Simulation summary

At the r²SCAN+rVV10 level, Ti4CN3 [Cmmm, #65] (-2% equibiaxial strain in (001)) shows a calculated energy band gap of 0.00 eV. According to HSE03, cubic calcium titanate has a calculated energy band gap of 3.16 eV. When CaTiO3 (Pnma) is measured, the band gap is 3.3 eV (powder, diffuse reflectance). At the SCAN level, Li2TaSbO6 [R-3, #148] shows a calculated energy band gap of 3.48 eV. According to vdW-DF-cx, orthorhombic magnesium silicon nitride has a calculated energy band gap of 4.03 eV. When it is measured, the band gap is 5.6 eV (wurtzite-type superstructure, orthorhombic, powder, X-ray absorption and emission spectroscopy). According to PBE0@PBE, α-cristobalite SiO2 [P41212] has a calculated energy band gap of 8.17 eV. In the lab, SiO2 (phase not stated) shows a band gap of 9.0 eV (indirect). At the PBE+D3(BJ) level, MoSSe [P-6m2, #187] shows a calculated energy band gap of 0.68 eV. Experimentally, MoSSe (Janus 1H monolayer, P3m1) has an optical gap of 1.75 eV (monolayer, 77 K, photoluminescence). At the LAK level, cubic perovskite strontium stannate shows a calculated energy band gap of 2.40 eV. Experiment gives SrSnO3 (Pnma) a band gap of 3.9 eV (powder, 295 K, UV-Vis-NIR reflectance). According to GW (G0W0 from PBE), half-Heusler TiPtSn [F-43m, #216] ((001) plane strained biaxially by +3%, remaining dimensions unchanged) has a calculated energy band gap of 0.88 eV. According to HSE06@PBE, CdZnTe2 [Cm] (+3% biaxial strain in the (001) plane, other dimensions held) has a calculated energy band gap of 1.37 eV. At the GW (G0W0 from PBE) level, Zn2STe [P3m1, #156] shows a calculated energy band gap of 1.12 eV. Experimentally, ZnS0.5Te0.5 (alloy) has a band gap of 2.36 eV. At the PBEsol level, magnesium cadmium telluride (MgCdTe2) [P3m1, #156] shows a calculated energy band gap of 1.28 eV. According to PBE+D3(BJ), aluminum gallium nitride (AlGaN2) [P4/mmm, #123] (uniaxially strained by -0.5% along [110]) has a calculated energy band gap of 1.15 eV. At the PW91 level, Ti8CN7 [Cmmm, #65] (+3% equibiaxial strain in (001)) shows a calculated energy band gap of 0.00 eV. According to GW (G0W0 from PBE), zinc blende SiGe [F-43m, #216] (under 2 GPa pressure) has a calculated energy band gap of 0.98 eV. Experimentally, Si0.5Ge0.5 (alloy, amorphous) has an optical gap of 1.43 eV (film, hydrogenated a-Si,Ge:H, about 50 at.% Ge, magnetron sputtered, Tauc plot). At the PBEsol level, tantalum titanium carbide (TaTi3C4) [Pm-3m, #221] shows a calculated energy band gap of 0.00 eV. According to PBE+D3(BJ), AlVAs2I2 [Amm2] has a calculated energy band gap of 0.00 eV. At the PBEsol level, calcium mercury gallium oxide (Ca2HgGa2O6) [R-3m, #166] shows a calculated energy band gap of 0.63 eV. At the HSE06@PBE level, a 2D sheet of indium gallium selenide (In2GaSe3) (+1% uniaxial strain along the shortest lattice vector, other dimensions fixed) shows a calculated energy band gap of 2.31 eV. At the HSE06@PBE level, cadmium tin oxide (CdSnO2) [P4mm, #99] shows a calculated energy band gap of 1.12 eV. According to PBE, hexagonal diamond silicon (-0.75% equibiaxial strain in (0001)) has a calculated energy band gap of 0.41 eV. When unstrained Si (4-layer polytype, P63/mmc) is measured, the band gap is 1.2 eV (optical transmission). According to LDA, tantalum niobium phosphide (TaNbP2) [Imm2, #44] (Imm2 ordered phase, 33% dissimilar pairs) has a calculated energy band gap of 0.00 eV. At the PBE0 level, 1T-hafnium disulfide [P-3m1, #164] (+3% equibiaxial strain in (0001)) shows a calculated energy band gap of 2.62 eV. Measurements on unstrained HfS2 (1T, CdI2-type, P-3m1) find a band gap of 1.99 eV (300 K, optical absorption). At the PBEsol level, barium zirconium tin oxide (Ba2ZrSnO6) [I4/m, #87] shows a calculated energy band gap of 4.13 eV. As measured, BaZr0.5Sn0.5O3 (alloy, Pm-3m) has a band gap of 4.2 eV (UV-vis diffuse reflectance at room temperature). According to PBE0, In4SbAs3 [P3m1, #156] has a calculated energy band gap of 0.59 eV.